Calculated properties

PtGeTe (space group P2₁3); HSE06; theoretical minimum direct band gap 0.87 eV
Ho₂CTe (0001) (space group P6₃/mmc); r2SCAN+rVV10; surface energy 1.3 J/m2
S (space group Pbcn); r2SCAN; r2SCAN electronic dielectric constant 4.55
Gd₃SbO₇ (space group Cmcm); r2SCAN (remark: the magnetic order is undecided); magnetic moment 0.0 μ_B/atom
Ti₂CrO₅ (space group C2/c); r2SCAN; ΔE_f -3.0 eV atom⁻¹
half-Heusler BiNiMg (space group F-43m); r2SCAN; magnetic moment 0.0 μ_B/atom
GaFe₆ (1 1 0) (space group C2/m); r2SCAN; surface energy 2.4 J/m2
ZrSrO₃ (space group Pnma); DD-r2SCANH with spin-orbit coupling; theoretical bandgap 6.3 eV
Ti₂Fe₄O₉ (space group P1); the RPA on the spins' coupling (on r2SCAN+U's orbitals); RPA energy difference ΔE = E(AFM) − E(FM) -124 meV per magnetic atom
Al₄GaAgS₈ (space group P-42m); r2SCAN; magnetic moment 0.0 μ_B/atom
SnCoMn₂ (space group Imm2); r2SCAN; bulk modulus B_0 101 GPa
cubic perovskite VSrO₃; r2SCAN; maximum on-site magnetic moment 0.82 Bohr magnetons; saturation magnetization 0.21 T; abs((N_↑ − N_↓)/(N_↑ + N_↓)) at E_F 99 %; E(lowest non-FM order) − E(FM) 4 meV per magnetic atom
Ni₃MnGe₂ (space group P2₁/m); r2SCAN; modulus of rigidity (G) 38 GPa; elastic modulus (E) 104 GPa
Ti₃C₂H (space group P-3m1); PBEsol+DMFT at 600 K with a fixed double counting, paramagnetic; paramagnetic DMFT band gap 0.0 eV; m*/m_DFT from DMFT 1.15; γ_DMFT per f.u. 14.2 mJ/(mol K²); largest instantaneous local magnetic moment along one axis from DMFT 1.57 Bohr magnetons; largest long-lived local moment along one axis in paramagnetic DMFT 0.15 Bohr magnetons
SiPN₃ (space group P2₁), start: r²SCAN; G₀W₀@r2SCAN; min. E_g^dir (G0W0, r2SCAN start) 6.87 eV; G₀W₀/r²SCAN gap difference E_g(direct) − E_g(fundamental) 0.09 eV
Ca₂Ba₂As₂O (space group I4/mmm); r2SCAN+rVV10; volume 27 A^3/atom
RuTiO₄ (space group Cmmm); r2SCAN; magnetic moment 0.0 μ_B/atom
elpasolite YNaCs₂Cl₆; HSE06; theoretical bandgap 6.5 eV
InCu₃O₆ (space group Cmmm); r2SCAN+U; maximum on-site magnetic moment 0.94 Bohr magnetons; saturation magnetization 0.00 T; E(lowest non-FM order) − E(FM) -26 meV per magnetic atom
AuNb (space group Pmmn); r2SCAN; crystal density 13.59 g/cm3; energy relative to competing phases 51 meV per atom; atomization energy per atom 5.06 eV atom⁻¹; DOS at the Fermi level 0.49 per eV per atom
Sn₄Te₃Se (space group P2/c); r2SCAN+rVV10; bulk modulus B_0 41 GPa
Ni₂GeP (2 3 0) (space group Pbcm), no spin; r2SCAN; work function 5.0 eV
SiNF (space group Pmn2₁); the RPA on the volume (on r2SCAN's orbitals); volume in the random-phase approximation 11.81 A^3/atom
MnCs₂S₂ (space group Ibam); r2SCAN; volume 33 A^3/atom [experiment: volume = 33.54 Å³/atom (diffraction)]